DFT results

Compound & Space group & Case & Functional & Remark & Result & experiment \\
\hline
ordered W$_{0.25}$Mo$_{0.75}$Se$_{2}$ & P$\bar{6}$m2, No. 187 & -1.5% [11$\bar{2}$0] uniaxial strain & HSE06+D3(BJ) & - & computed smallest direct gap 1.983 eV; energy relative to the unstrained cell 2.923 meV/atom; uniaxial stress, positive in tension -3.387 GPa & - \\
NbPtGa & F$\bar{4}$3m, No. 216 & - & vdW-DF3-opt1 & - & formation energy -0.59 eV/atom & - \\
BeCN$_{2}$ & I$\bar{4}$m2, No. 119 & - & DD-r2SCANH & - & computed smallest direct gap 6.711 eV & - \\
Er$_{2}$O$_{2}$S & P$\bar{3}$m1, No. 164 & - & SevenNet-0 (machine-learned potential) & without LO-TO splitting & highest zone-center phonon 459 cm-1 & - \\
CaSn$_{2}$Se$_{3}$ & P$\bar{3}$m1, No. 164 & - & HSE06 & - & lowest optical phonon at the zone centre (negative if imaginary) 28.90 cm⁻¹ & - \\
Mg$_{2}$Hg$_{3}$S$_{4}$Se & R3m, No. 160 & - & r2SCAN & without LO-TO splitting & highest zone-center phonon 362 cm-1 & - \\
ordered Sr$_{0.5}$Ca$_{0.5}$Te & R$\bar{3}$m, No. 166 & - & PET-OMat-S (machine-learned potential) & - & energy relative to the P4/mmm structure -13.62 meV/atom & - \\
MgLiCuSnSe$_{4}$ & I$\bar{4}$, No. 82 & - & PBEsol & - & bulk modulus 45 GPa & - \\
CdO & Pm$\bar{3}$n, No. 223 & - & GW (G0W0@HSE06) & - & computed band gap 1.65 eV & CdO (Fm-3m): band gap 0.8 eV \\
Zr$_{4}$AsC$_{2}$S & P$\bar{6}$m2, No. 187 & using the Zr$_{4}$AsN$_{2}$S cell parameters & HSE06 & - & density of states within about 0.2 eV of the Fermi level 0.327 states/eV per atom & - \\
Pb$_{7}$HgTe$_{8}$ & Pmmm, No. 47 & - & r2SCAN+rVV10 & doubtful: it includes the strain energy of another functional's geometry & formation energy -0.42 eV/atom & - \\
rock-salt InAs & Fm-3m & - & r2SCAN & - & volume 22.9 Å³/atom & InAs (F-43m): volume 27.79 Å³/atom (diffraction) \\